DFT results

At the DFT-PBE level, LaSc2GaO6 (R3) (remark: doubtful: it includes the strain energy of another functional's geometry) shows an enthalpy of formation of -3.01 eV/atom.
According to vdW-DF-cx, a (0001) slab of titanium (~12 Å thick, outermost Ti replaced by Ta) has a workfunction of 5.08 eV.
According to DFT (r2SCAN), a (112̄0)-oriented trigonal GaInPSb surface (P3m1, trigonal) (6.3 Å thick film) has a conduction band minimum below the vacuum level of 4.40 eV.
At the DFT (LDA) level, tetragonal lithium tetraselenophosphate (I4̄2m, tetragonal) shows an average volume per atom of 21.4 A^3/atom.
According to revPBE, a neutral Se-on-Sb antisite (site 1 of 3) in a sheet of ScSb3Se2Te4 (20-atom cell, from the pure elements) (remark: doubtful: it includes the strain energy of another functional's geometry) has an E_form of 0.96 eV.
At the r²SCAN+D3(BJ) level, a (101̄0)-oriented wurtzite gallium phosphide surface (P6₃mc, hexagonal) (6.6 Å thick film) shows a conduction band minimum below the vacuum level of 3.80 eV. Measurements on GaP (cubic, F-43m) find an electron affinity of 3.8 eV.
According to SevenNet-0 (machine-learned potential), orthorhombic Ag₂GeS₃ (Cmc2₁, orthorhombic) has an enthalpy of formation of -0.24 eV/atom. Experiment gives Ag2GeS3 (Cmc21) a formation enthalpy of -198 kJ/mol (298 K, EMF).
According to PET-OMat-S+D3(BJ) (machine-learned potential), As substituting for Se (site 1 of 3) in W3MoS5Se3 (Cm) (1 in 6) has a substitution energy of 1.11 eV.
At the DFT (r2SCAN) level, a (1 1 0)-oriented monoclinic B₈FeMn surface (P2/m, monoclinic) (7.5 Å thick film) (remark: doubtful) shows a workfunction of 4.88 eV.
At the DFT-PBE level, the (100) surface of tetragonal Fe2As (P4/nmm) (7.3 Å film) shows a N(E) within ~0.2 eV of EF of 0.979 states/eV per atom, a spin polarization near the Fermi level of -56.14 % and a largest local magnetic moment (spin contribution) of 2.514 Bohr magnetons.
At the DFT (r2SCAN) level, a (0 0 1)-oriented tetragonal AgHf₂ surface (I4/mmm, tetragonal) (17.7 Å thick film) shows a N(E) within ~0.2 eV of EF of 0.993 states/eV per atom.
According to MS2, a freestanding sheet of monoclinic Ga₄S₂SeTe (Cm, monoclinic) (2 monolayers) has a hole effective mass mh* harmonically averaged over directions of 0.213 m_e.
At the SevenNet-l3i5 (machine-learned potential) level, orthorhombic HfO₈Si₃ (Immm, orthorhombic) shows an enthalpy of formation of -2.69 eV/atom.
At the DFT-PBE level, As substituting for S in ReSTe (F-43m) (12.5% As) shows a unit-cell edge length a of 10.19 Å, an average distance from the dopant site to its 3 nearest neighbors of 2.497 Å and a change in average atomic volume of 0.086 %.
At the HSE06@PBE level, a freestanding sheet of orthorhombic BiI₂SbSe₂ (Pmc2₁, orthorhombic) (1L) shows a conduction band minimum below the vacuum level of 4.28 eV.
According to DFT-PBE, TlVC2 (R3m) has a unit-cell edge length a of 3.473 Å, a lattice constant c of 16.96 Å, a density of 7.852 g/cm^3, a mean nearest-neighbour (NN) spacing of 1.978 Å and a shortest interatomic distance of 1.789 Å.
According to HSE06@PBE, a freestanding sheet of monoclinic AgBr₄Ga (C2/m, monoclinic) (1L) has a calculated direct band gap of 2.617 eV.
According to DFT-PBEsol, a tantalum dopant on a zirconium site in rhombohedral AlPbRh₄Zr₂ (R3̄m, rhombohedral) (1 in every 8 substituted) has a N(E) within ~0.4 eV of EF of 0.562 states/eV per atom.
According to PBE+D3(BJ), an indium dopant on a lead site (site 3 of 3) in tetragonal O₄Pb₃Zn (P4mm, tetragonal) (x_In = 8.33%) has a unit-cell edge length a of 4.014 Å, a lattice constant c of 9.049 Å, an average distance from the dopant site to its 4 nearest neighbors of 2.208 Å and a change in average atomic volume of -0.757 %.
At the hybrid DFT (HSE06) level, a freestanding sheet of indium monosulfide shows a valence band maximum below the vacuum level of 6.87 eV.
According to DFT-PBE, a (0 0 1)-oriented rock-salt hafnium nitride surface (Fm3̄m, cubic) (11.3 Å thick film) has a mean nearest-neighbour (NN) spacing of 2.226 Å, a separation of the film's two opposite outermost atomic planes of 9.236 Å and a shortest interatomic distance of 2.162 Å.
According to DFT (r2SCAN), a (0 0 1)-oriented tetragonal GeNiPd surface (P4/nmm, tetragonal) (18.9 Å thick film) has a N(E) within ~0.2 eV of EF of 0.172 states/eV per atom.
At the DFT-PBEsol level, cubic AgAlLi₂ (F4̄3m, cubic) shows an average volume per atom of 15.2 A^3/atom. When it is measured, the volume is 16.00 Å³/atom (diffraction).
At the DFT (LDA) level, Sb2Te3 (R-3m) (remark: doubtful: it includes the strain energy of another functional's geometry) shows an enthalpy of formation of -0.11 eV/atom. Measurements on Sb2Te3 (R-3m) find a formation enthalpy of -58.9 kJ/mol (at 298 K, by electromotive force measurements).